Computed values

Within WC, IrMoV2 (space group Fm-3m, no. 225) is found to have a density of states N(E) averaged over approximately EF ± 0.4 eV of 1.170 states/eV per atom. the In3BAs2Sb2 (010) surface (space group Cm, no. 8) (10.5-Å-thick slab) was studied in HISS+SOC, where its ionisation energy equals 5.21 eV. V_Mo^{×} in MoTiB4 (space group P6/mmm, no. 191) (periodic cell with 24 atoms) was studied in DFT-PBEsol, where its density of states N(E) averaged over approximately EF ± 0.4 eV equals 0.277 states/eV per atom. Within HSE03, the (001) surface of KAuCl4 (space group P21/c) (18.1 Å film) is found to have an ionisation energy of 7.30 eV. Within r2SCAN-L, MoV (space group Pmmn, no. 59) (remark: doubtful: it includes the strain energy of another functional's geometry) is found to have a ΔHf of -0.09 eV atom⁻¹. Within DFT (r2SCAN), Ta substituting for Ga in FeCo2Ga (space group Fm-3m) (1 in 8) is found to have a density of states N(E) averaged over approximately EF ± 0.4 eV of 0.355 states/eV per atom, a degree of spin polarisation around EF of 2.86 %, a total spin moment per cell of 42.08 μ_B and a max. atomic spin moment ms of 3.033 μ_B. Within DFT (r2SCAN), Pd_Cu (5-fold site) in SnCu2LaSb (space group Cmme, no. 67) (substitution level 1/12) is found to have a substitution energy of -0.99 eV. the W3Ta2Si10 (100) surface (space group C2/m, no. 12) (12.5-Å-thick slab) was studied in WC, where its electron work function equals 4.65 eV. Within DFT-PBEsol, Ga3InSr2O8 (space group R-3m, no. 166) is found to have a static k value of 12.5. the GeSc2Te4 (100) surface (space group I-4m2, no. 119) (5.9-Å-thick slab) was studied in hybrid DFT (HSE06), where its electron affinity χ equals 3.84 eV. The (10-10) surface of BaMgAu2Zn2 (space group P-3m1) (3.9 Å film) was studied in hybrid DFT (HSE06) (remark: doubtful: it includes the strain energy of another functional's geometry), where its surface energy σ equals 0.88 J/m^2. Vac_Ca^{×} in VTiCa2O6 (space group C2/m, no. 12) (periodic cell with 40 atoms) was studied in PBEsol+DMFT, where its largest local d moment surviving at long times in the paramagnet equals 0.930 μ_B and its maximum equal-time d-shell moment equals 1.590 μ_B. Zr2V3Al (space group R-3m) was studied in DFT (r2SCAN), where its ΔHf equals -0.12 eV atom⁻¹. Within DFT-PBEsol, Ga2ZnPd2Y (space group P-3m1, no. 164) is found to have an average volume per atom of 17.1 Å^3/atom. A two-dimensional structure of PdPS (space group Pbcn, no. 60) (1L) was studied in HSE06+D3, where its computed lowest direct band-gap energy E_dir equals 2.341 eV. Experiment gives bulk PdPS (Pbcn) a band gap of 1.45 eV. Within DFT (r2SCAN), a thin film exposing the (10-11) face of Ga3Ag3Mg (roughly 13 angstroms thick, using the ordered phase's crystallographic axes, outermost silver atoms replaced by lithium) is found to have a computed energy band gap of 0.00 eV.